Calculated properties

HSE gives tetragonal MgCdAlSi2N5 (I-42d) a computed electronic band gap of 3.93 eV.
r²SCAN predicts that cubic BaLaMgAsO6 (F-43m) has a computed electronic band gap of 3.44 eV.
r²SCAN gives monoclinic BPH (Cm) a computed electronic band gap of 2.33 eV.
HSE predicts that tetragonal SrAcAlTiO6 (P4/nmm) has a computed electronic band gap of 4.65 eV.
HSE predicts that orthorhombic NaZn3GaTeSe4 (P212121) has a computed electronic band gap of 2.24 eV.
r²SCAN+rVV10 predicts that pyrite-type platinum dibismuthide (Pa-3) has a computed electronic band gap of 0.00 eV. In the lab, it shows a band gap of 0 eV (a metal, no gap).
HSE gives RbNb3O7(O2) (C2/m) a computed electronic band gap of 3.62 eV.
r²SCAN+rVV10 predicts that LiGdGe30Te24Se8 (Cm) has a computed electronic band gap of 0.32 eV.
HSE gives monoclinic Ca7Ag24BeF48 (Cm) a computed electronic band gap of 0.33 eV.
HSE gives rhombohedral Sr7Ir4O15 (R32) a computed electronic band gap of 1.10 eV.
HSE06 with spin-orbit coupling predicts that trigonal Cs3CaSn2Br9 (P-3c1) has a computed electronic band gap of 2.61 eV.
r²SCAN predicts that rhombohedral CaSnN2 (R-3m) has a computed electronic band gap of 2.16 eV. When CaSnN2 (R-3m) is measured, the band gap is 2.3 eV (UV-vis diffuse reflectance).
HSE predicts that monoclinic zirconium tungsten molybdate (ZrWMoO8) (P21) has a computed electronic band gap of 2.75 eV.
HSE gives cubic Sr6HfO8 (Fm-3m) a computed electronic band gap of 5.12 eV.
DD-RSH-CAM with spin-orbit coupling predicts that MgHg4S5 (I-4) has a computed electronic band gap of 1.44 eV.
r²SCAN predicts that tetragonal Ti4AuGa2Al9 (I4/mmm) has a computed electronic band gap of 0.00 eV.